MgNiO4Pd in No. 74 | r²SCAN+U | vib. free energy (50 K): 72 meV/atom | vib. free energy (100 K): 71 meV/atom | vib. free energy (200 K): 65 meV/atom | vib. free energy (298 K): 52 meV/atom | vib. free energy (600 K): -23 meV/atom | vib. free energy (1000 K): -177 meV/atom
Ba2O9P2Te in No. 2 | r²SCAN | mean coefficient of linear thermal expansion at 100 K: 7.9 10⁻⁶/K | mean coefficient of linear thermal expansion at 200 K: 10.9 10⁻⁶/K | mean coefficient of linear thermal expansion at 300 K: 12.0 10⁻⁶/K | mean coefficient of linear thermal expansion at 400 K: 12.6 10⁻⁶/K | mean coefficient of linear thermal expansion at 500 K: 13.0 10⁻⁶/K | mean coefficient of linear thermal expansion at 700 K: 13.3 10⁻⁶/K
CrAsO4 in Pnma, at 300 K | r²SCAN+U | phonon frequency below which 50% of the heat is carried for a grain size of 100 nm: 106 1/cm | phonon frequency below which 90% of the heat is carried for a grain size of 100 nm: 239 1/cm
MgO6TeTi in No. 163, mobile holes (h⁺) | HSE06 + spin-orbit coupling | peak thermoelectric power factor per relaxation time at 300 K: 28 ×10¹⁰ W/(m K² s) | peak thermoelectric power factor per relaxation time at 600 K: 38 ×10¹⁰ W/(m K² s) | peak thermoelectric power factor per relaxation time at 900 K: 40 ×10¹⁰ W/(m K² s)
IrSSn in No. 14 | r²SCAN | one-dimensional r.m.s. amplitude of vibration of tin atoms at 0 K: 0.033 Å | one-dimensional r.m.s. amplitude of vibration of iridium atoms at 0 K: 0.028 Å | one-dimensional r.m.s. amplitude of vibration of sulfur atoms at 0 K: 0.045 Å
AsAuGe in No. 5 | r²SCAN | conduction band edge slope dE_c/dT at 300 K with fixed lattice parameters: -0.14 meV/K | conduction band edge shift due to zero-point motion in a fixed cell: -11 meV | CBM renormalization at 300 K without thermal expansion: -44 meV
GeInO6Sb in No. 102 | r²SCAN | one-dimensional r.m.s. amplitude of vibration of indium atoms at 0 K: 0.031 Å | one-dimensional r.m.s. amplitude of vibration of germanium atoms at 0 K: 0.033 Å | one-dimensional r.m.s. amplitude of vibration of antimony atoms at 0 K: 0.028 Å | one-dimensional r.m.s. amplitude of vibration of oxygen atoms at 0 K: 0.053 Å
Br6TeTl2 in No. 128, mobile holes (h⁺) | r²SCAN + spin-orbit coupling | absolute Seebeck coefficient S(T = 900 K) at doping level N = 1e+18 cm⁻³: 779 μV K⁻¹ | absolute Seebeck coefficient S(T = 900 K) at doping level N = 1e+19 cm⁻³: 581 μV K⁻¹ | absolute Seebeck coefficient S(T = 900 K) at doping level N = 1e+20 cm⁻³: 382 μV K⁻¹ | absolute Seebeck coefficient S(T = 900 K) at doping level N = 1e+21 cm⁻³: 176 μV K⁻¹
Ba2CuScO4 in P4/mmm | r²SCAN | formation energy per atom: -2.8 eV/atom
GeN3Ti4 in No. 194 | r²SCAN | bulk resistivity at room temperature: 32 uOhm cm
O8Sr2Zr3 in No. 12, conduction electrons | r²SCAN + spin-orbit coupling | absolute Seebeck coefficient S(T = 300 K) at doping level N = 1e+18 cm⁻³: -549 μV K⁻¹ | absolute Seebeck coefficient S(T = 300 K) at doping level N = 1e+19 cm⁻³: -353 μV K⁻¹ | absolute Seebeck coefficient S(T = 300 K) at doping level N = 1e+20 cm⁻³: -169 μV K⁻¹ | absolute Seebeck coefficient S(T = 300 K) at doping level N = 1e+21 cm⁻³: -54 μV K⁻¹
cubic ClNaO3 | r²SCAN | hole–LO-phonon Fröhlich coupling αh: 13.6 | average LO phonon energy: 39 meV
Ca11Si4O18S in I4/mmm | r²SCAN (remark: has imaginary modes; without LO-TO splitting) | highest optical phonon frequency at Γ: 969 1/cm
MgSe4SnZn in No. 82, conduction electrons | r²SCAN + spin-orbit coupling | absolute Seebeck coefficient S(T = 300 K) at doping level N = 1e+18 cm⁻³: -298 μV K⁻¹ | absolute Seebeck coefficient S(T = 300 K) at doping level N = 1e+19 cm⁻³: -125 μV K⁻¹ | absolute Seebeck coefficient S(T = 300 K) at doping level N = 1e+20 cm⁻³: -37 μV K⁻¹
Cr2HfS4 in No. 12 | r²SCAN | rms displacement of Cr along the a axis at 298 K: 0.081 Å | rms displacement of Cr along the b axis at 298 K: 0.087 Å | rms thermal displacement of Cr atoms parallel to c at 298 K: 0.080 Å | rms displacement of Hf along the a axis at 298 K: 0.070 Å | rms displacement of Hf along the b axis at 298 K: 0.077 Å | rms thermal displacement of Hf atoms parallel to c at 298 K: 0.081 Å
BaIn in Cmcm | HSE06 + spin-orbit coupling | S_undoped(300 K) with DOS scattering: -10 μV K⁻¹ | S_undoped(600 K) with DOS scattering: 5 μV K⁻¹ | S_undoped(900 K) with DOS scattering: 14 μV K⁻¹
V5O12 in C2 | r²SCAN+U and HSE06 | maximum e31,f: 0.73 C m⁻² | highest piezoelectric harvester figure of merit: 3.9 GPa
Na6ZnS4 in P63mc | r²SCAN | one-dimensional r.m.s. amplitude of vibration of sodium atoms at 0 K: 0.073 Å | one-dimensional r.m.s. amplitude of vibration of zinc atoms at 0 K: 0.048 Å | one-dimensional r.m.s. amplitude of vibration of sulfur atoms at 0 K: 0.058 Å
In2O5P in No. 2, at a temperature of 300 K | r²SCAN | lattice thermal conductivity κL: 3.8 W/m-K | lattice thermal conductivity without isotope scattering: 3.8 W/m-K | lattice thermal conductivity including grain-boundary scattering (100 nm grains): 2.7 W/m-K | lattice heat diffusivity: 1.6 mm²/s | CV: 2.34 MJ/(m³ K) | anharmonic phonon linewidth as a percentage of phonon frequency (weighted by heat capacity): 2.1
alpha-Cl2Hg3S2 in No. 199 | r²SCAN+rVV10 | mean atomic volume: 26 Å3/atom; vs experiment: volume = 25.52 Å³/atom (diffraction)
Pr2SiO4Te in Pbcm, at 600 K | r²SCAN | a-axis κph within one 100 nm crystallite: 1.4 W/m-K | lattice thermal conductivity along the b axis within a single 100 nm grain: 1.5 W/m-K | c-axis lattice thermal conductivity of a single 100 nm grain: 1.1 W/m-K
MnCu7 in Fm-3m | r²SCAN | mean coefficient of linear thermal expansion at 1000 K: 16.4 10⁻⁶/K
Ba2MnSe5Zr in No. 36, at a temperature of 600 K | r²SCAN+rVV10 | phonon frequency below which 50% of the heat is carried: 32 1/cm | phonon frequency below which 90% of the heat is carried: 91 1/cm
Ca2WN3 in P-1, at 300 K | r²SCAN | phonon frequency below which 50% of the heat is carried for a grain size of 100 nm: 67 1/cm | phonon frequency below which 90% of the heat is carried for a grain size of 100 nm: 257 1/cm